First-principles data

HfSi2O6 (C2) was studied in HSE06, where its theoretical band-gap energy equals 6.88 eV.
CaNb2O6 (P-3) was studied in PBE0, where its theoretical band-gap energy equals 6.26 eV.
Within r2SCAN, Sc2SnO4 (Pnma) is found to have a theoretical band-gap energy of 2.55 eV.
InAl3Sb4 (P-43m) was studied in G0W0 with spin-orbit coupling, where its theoretical band-gap energy equals 1.46 eV.
Within r2SCAN, Sc3Si5 (P-62m) is found to have a theoretical band-gap energy of 0.00 eV.
Within HSE06, GaSO3Cl2F (P-1) is found to have a theoretical band-gap energy of 5.96 eV.
Within r2SCAN, LiTiAu6 (Fm-3m) is found to have a theoretical band-gap energy of 0.00 eV.
Within r2SCAN+rVV10, Li2PbSnBi6 (R3m) is found to have a theoretical band-gap energy of 0.00 eV.
Within HSE06, Nd2SmGa5O12 (I41/acd) (remark: 4f levels left out) is found to have a theoretical band-gap energy of 4.99 eV.
Po3Se4 (P3121) was studied in r2SCAN+rVV10, where its theoretical band-gap energy equals 0.45 eV.
Within HSE06, KBa2SiO4F (I4/mcm) is found to have a theoretical band-gap energy of 5.99 eV.
Within r2SCAN+rVV10, LuTe (P-6m2) is found to have a theoretical band-gap energy of 0.00 eV.
MgZrSe2 (P63/mmc) was studied in HSE06, where its theoretical band-gap energy equals 0.67 eV.
Within B3LYP, GaAlN2 (P3m1) is found to have a theoretical band-gap energy of 4.53 eV.
Within HSE06 with spin-orbit coupling, CuI-V is found to have a theoretical band-gap energy of 2.57 eV. Experimentally, CuI (F-43m) has a band gap of 3.12 eV.
Sr18PdTi6Ge2O36 (Fmmm) was studied in HSE06, where its theoretical band-gap energy equals 2.74 eV.